Simulation summary

nickel yttrium sulfide Ni₃Y₂S₂ (R3̄m) by DFT-LDA (remark: doubtful) -> D(E) averaged from about 0.2 eV below to about 0.2 eV above EF 0.330 states/eV per atom
ordered Mg₀.₅Zn₀.₅O (P4/mmm) by GW (G0W0@PBE) -> calculated VBM–CBM gap 3.2 eV [experiment: Mg0.5Zn0.5O (alloy): band gap = 4.5 eV (film, metastable solid solution)]
AlInPSb (P3m1) by GGA-PBE (remark: doubtful: the gap is so narrow that the bands may be crossed or inverted) -> calculated VBM–CBM gap 0.0 eV
CsCl-type AlIr by GGA-PBEsol (remark: without LO-TO splitting) -> highest Γ-point phonon frequency 294 cm-1
graphite (C) (P6₃/mmc) by rev-vdW-DF2 -> isotropic shear modulus μ (Hill approximation) 111.7 GPa, Hill-averaged Young's modulus 272.2 GPa, elastic constant C11 1055 GPa, elastic constant C12 199.0 GPa, elastic constant C13 -4.39 GPa, elastic constant C33 43.95 GPa [experiment: shear modulus = 9.7 GPa (graphite, polycrystal, 298 K, isotropic graphite, extrapolated to zero porosity), Young's modulus = 1000 GPa (graphite, single crystal, whisker, tensile along whisker axis), C11 = 1060 GPa (graphite, single crystal, 293 K), C12 = 180 GPa (graphite, single crystal, 293 K), C13 = 15 GPa (graphite, velocity of sound), C33 = 36.5 GPa (graphite, single crystal, 293 K)]
CuRu3Al2 (P-3m1), on the lattice of NbRu3Al2 by r²SCAN -> D(E) averaged from about 0.2 eV below to about 0.2 eV above EF 1.143 states/eV per atom, Drude plasma energy ħω_p averaged over directions 4.393 eV, ab-plane unscreened plasma frequency 4.651 eV, bare c-axis plasma frequency ωp,c 3.826 eV, mean ρ0 × λ over crystal directions 8.287 10⁻¹⁶ Ω m², ab-plane ρ × λ 7.584 10⁻¹⁶ Ω m²
PbBe2P2 (P-3m1) by PET-MAD-S 1.6 (machine-learned potential) -> V/N 17 A^3/atom
rock salt SeSn by GGA-PBEsol -> K0 56 GPa [experiment: SeSn (GeS-type orthorhombic (Phase I), Pnma): bulk modulus = 39.8 GPa (powder, 300 K, EOS fit to synchrotron XRD P-V data)]
hcp Os, +0.75% shear strain between [0001] and [1-100] by r²SCAN -> D(E) averaged from about 0.2 eV below to about 0.2 eV above EF 0.574 states/eV per atom, mean Fermi velocity ⟨vF⟩ 8.190 10⁵ m/s, Drude plasma energy ħω_p averaged over directions 8.627 eV, mean ρ0 × λ over crystal directions 5.557 10⁻¹⁶ Ω m², ΔE vs. the undeformed cell 0.664 meV per atom, shear component of the stress tensor 2.024 GPa
ruthenium tungsten molybdenum carbide RuW₂MoC₄ (Pmm2) by GGA-PBE -> D(E) averaged from about 0.2 eV below to about 0.2 eV above EF 0.391 states/eV per atom
intermetallic LuAu₂ (I4/mmm) by WC -> D(E) averaged from about 0.2 eV below to about 0.2 eV above EF 0.319 states/eV per atom, mean Fermi velocity ⟨vF⟩ 7.079 10⁵ m/s
potassium iodide KI (Fm3̄m) by GGA-PBEsol -> K0 12 GPa [experiment: bulk modulus = 12.2 GPa]